## Ti3TaC2 (R-3m)
MACE-MPA-0 (machine-learned potential) results
remark: without LO-TO splitting
highest phonon wavenumber at q = 0 (without LO–TO splitting): 631 cm⁻¹

## ordered Ca0.5Sr2.5As2 (P-3m1)
PET-MAD-S 1.6 (machine-learned potential) results
remark: without LO-TO splitting
highest phonon wavenumber at q = 0 (without LO–TO splitting): 176 cm⁻¹

## WC-type OsB
PBEsol results
remark: without LO-TO splitting
highest phonon wavenumber at q = 0 (without LO–TO splitting): 589 cm⁻¹

## MgBe2ZnS4 (P-42m), +1% isotropic strain within the (001) plane
PBEsol results
remark: without LO-TO splitting
highest phonon wavenumber at q = 0 (without LO–TO splitting): 550 cm⁻¹

## CoAuIn (Imma)
HSE06 results
remark: without LO-TO splitting
highest phonon wavenumber at q = 0 (without LO–TO splitting): 260 cm⁻¹

## FeNiAl2 (P4/mmm)
PBEsol results
remark: without LO-TO splitting
highest phonon wavenumber at q = 0 (without LO–TO splitting): 393 cm⁻¹

## Fe6AlGaSi4 (I4/mmm), +1.5% [001] uniaxial strain
PBEsol results
remark: without LO-TO splitting
highest phonon wavenumber at q = 0 (without LO–TO splitting): 426 cm⁻¹

## pyrochlore Ca2Ta2O7, under 5 GPa pressure
GAM results
remark: without LO-TO splitting
highest phonon wavenumber at q = 0 (without LO–TO splitting): 883 cm⁻¹

## VTaGe4 (C2/m), under 10 GPa pressure
PET-MAD-S 1.6 (machine-learned potential) results
remark: without LO-TO splitting
highest phonon wavenumber at q = 0 (without LO–TO splitting): 295 cm⁻¹

## ordered AlSb0.5As0.5 (P4/mmm), uniaxial ε_[110] = +2.4%, ε⊥ = 0
PET-OMat-S (machine-learned potential) results
remark: without LO-TO splitting
highest phonon wavenumber at q = 0 (without LO–TO splitting): 256 cm⁻¹

## Y2ScCu (P4mm)
PBEsol results
remark: without LO-TO splitting
highest phonon wavenumber at q = 0 (without LO–TO splitting): 183 cm⁻¹

## RaPbSe2 (R-3m)
PBEsol results
remark: without LO-TO splitting
highest phonon wavenumber at q = 0 (without LO–TO splitting): 138 cm⁻¹

## NbCoGa2 (P4/mmm), -3% [100] uniaxial strain
PBEsol results
remark: without LO-TO splitting
highest phonon wavenumber at q = 0 (without LO–TO splitting): 258 cm⁻¹

## CuAlSe2 (P4_2/m), +2.25% isotropic strain within the (001) plane
WC results
remark: without LO-TO splitting
highest phonon wavenumber at q = 0 (without LO–TO splitting): 428 cm⁻¹

## LiIrTe2 (P-3m1), strained +2.25% in shear between [11-20] and [1-100]
PBEsol results
remark: without LO-TO splitting
highest phonon wavenumber at q = 0 (without LO–TO splitting): 307 cm⁻¹

## TiSi3C4 (Amm2), +2% isotropic strain within the (001) plane
PBEsol results
remark: without LO-TO splitting
highest phonon wavenumber at q = 0 (without LO–TO splitting): 784 cm⁻¹

## hexagonal diamond Sn (P63/mmc), -1.5% biaxial strain in the (0001) plane
PBEsol results
remark: without LO-TO splitting
highest phonon wavenumber at q = 0 (without LO–TO splitting): 195 cm⁻¹
experimental value: Sn (β-Sn, I41/amd): highest zone-centre phonon = 126.6 cm⁻¹ (Γ5 mode, zero-pressure value of fit to pressure data, Raman spectroscopy)

## SnHgS2 (P3m1)
HSE06 results
remark: without LO-TO splitting
highest phonon wavenumber at q = 0 (without LO–TO splitting): 359 cm⁻¹

## CsLuO2 (R-3m)
PBEsol results
remark: without LO-TO splitting
highest phonon wavenumber at q = 0 (without LO–TO splitting): 473 cm⁻¹

## VGe2 (I4/mmm), strained +5.4% in shear between [001] and [110]
HSE06 results
remark: without LO-TO splitting
highest phonon wavenumber at q = 0 (without LO–TO splitting): 272 cm⁻¹

## Cs2SeSO5 (P1)
PBEsol results
remark: without LO-TO splitting
highest phonon wavenumber at q = 0 (without LO–TO splitting): 1079 cm⁻¹

## HgSbAs (P3m1)
PET-OMAD-S (machine-learned potential) results
remark: without LO-TO splitting
highest phonon wavenumber at q = 0 (without LO–TO splitting): 178 cm⁻¹

## delafossite AgAlO2 (R-3m), +0.8% isotropic strain within the (10-10) plane
PBEsol results
remark: without LO-TO splitting
highest phonon wavenumber at q = 0 (without LO–TO splitting): 678 cm⁻¹
experimental value: unstrained AgAlO2 (3-layer polytype, R-3m): highest zone-centre phonon = 711 cm⁻¹ (powder, Raman)

## SrAgCuSi2 (I-4m2)
PBEsol results
remark: without LO-TO splitting
highest phonon wavenumber at q = 0 (without LO–TO splitting): 375 cm⁻¹